Computed values

Calculations on CrRh (Pmma) with r²SCAN yield a mean atomic volume of 13 A^3/atom.
Calculations on La₂Ni₃Ga (Fmmm) with r²SCAN yield a D(EF) of 0.80 per eV per atom.
With r²SCAN, we obtain for RhCu₃Ga₃ (P6₃/m) a spectral width of the hyperbolic regime of 0.00 eV and an interband ε2 averaged over 800–2500 nm of 34.
Calculations on ErPO4 (I41/amd) with r²SCAN yield a bulk-to-shear modulus ratio of 2.21, a longitudinal speed of sound of 6.45 km s⁻¹, a shear-wave speed cs of 3.42 km s⁻¹, an average sound velocity of 3.83 km s⁻¹, a θD of 503 K and an amorphous limit of the lattice thermal conductivity of 1.4 W/(m K).
Calculations on Ca2HfTiAs4 (P2/m) with r²SCAN yield an interband ε2 averaged over 800–2500 nm of 15.
Calculations on InGa₅ (Immm) with r²SCAN yield an E_form of 0.1 eV atom⁻¹.
Calculations on Mn₂CoAu (P4/mmm) with r²SCAN yield an interband ε2 at 0.5 eV of 30, an interband ε2 at 0.75 eV of 47, an interband ε2 at 1 eV of 45, an interband ε2 at 1.25 eV of 30, an interband ε2 at 1.5 eV of 26 and an interband ε2 at 2 eV of 17.
With r²SCAN, we obtain for WMoNi₂ (Pm) a W 5d orbital occupancy per atom of 5.0, a barycentre of the filled part of the W 5d band referenced to the Fermi energy of -2.98 eV, a Mo 4d orbital occupancy per atom of 5.3, a barycentre of the filled part of the Mo 4d band referenced to the Fermi energy of -2.83 eV, a Ni 3d orbital occupancy per atom of 8.8 and a barycentre of the filled part of the Ni 3d band referenced to the Fermi energy of -2.27 eV.
Calculations on P2Te3O11 (P21/c) with r²SCAN yield an E_form of -1.6 eV atom⁻¹. When it is measured, the formation enthalpy is -2594.4 kJ/mol (298 K).
With r²SCAN shifted to the HSE06 gap + spin-orbit coupling, we obtain for α-BiB₃O₆ a refractive index n (λ → ∞) of 1.82, an ε∞ of 3.33, an index of refraction n for 589 nm light of 1.86, a double refraction at long wavelengths of 0.131, a birefringence at 589 nm of 0.142 and an Abbe's number of 35. In experiments on it, the refractive index is 1.917 (single crystal, at 1064 nm, greatest principal value, 298 K) and the electronic permittivity is 2.9 (monoclinic, single crystal, along b, 300 K, polarized IR reflectivity).
Calculations on V2ReRu (P4/mmm) with r²SCAN yield a V 3d orbital occupancy per atom of 3.8, a barycentre of the filled part of the V 3d band referenced to the Fermi energy of -2.80 eV, a Re 5d orbital occupancy per atom of 6.0, a barycentre of the filled part of the Re 5d band referenced to the Fermi energy of -3.38 eV, a Ru 4d orbital occupancy per atom of 7.3 and a barycentre of the filled part of the Ru 4d band referenced to the Fermi energy of -3.46 eV.
Calculations on ZnRh₂Te₄ (Fd3̄m) with r²SCAN+rVV10 yield an average QTAIM charge of Zn of 0.53 e, an average QTAIM charge of Rh of -0.08 e and an average QTAIM charge of Te of -0.09 e.
Calculations on TlCaSeI (R3m) with r²SCAN+rVV10 yield an E_form of -1.5 eV atom⁻¹.
Calculations on C₁₈H₁₀BF₂N₃ (P1̄) with r²SCAN+rVV10 yield a boron electric field gradient (Vzz) of -0.38 ×10²¹ V/m², an asymmetry parameter η of the B EFG tensor of 0.08, a magnitude of e²qQ/h at the B site of 0.377 MHz and a max. NQR freq. (B) of 0.189 MHz.
With r²SCAN, we obtain for CaMn₂Si₂C (P4/mmm) a magnitude of e²qQ/h at the Mn site of 46.3 MHz, a max. NQR freq. (Mn) of 12.3 MHz, a silicon electric field gradient (Vzz) of 1.62 ×10²¹ V/m², an asymmetry parameter η of the Si EFG tensor of 0.00, a carbon electric field gradient (Vzz) of 2.81 ×10²¹ V/m² and an asymmetry parameter η of the C EFG tensor of 0.00.
With r²SCAN shifted to the HSE06 gap, we obtain for Rb₃AsO₃ (P2₁3) a photon energy hν at the 10 per micron onset of direct absorption of 4.57 eV, an α at 589 nm (direct transitions only) of 0.00 per μm and a theoretical maximum power conversion efficiency of a 0.5 μm thick solar cell from direct absorption of 0.0 %.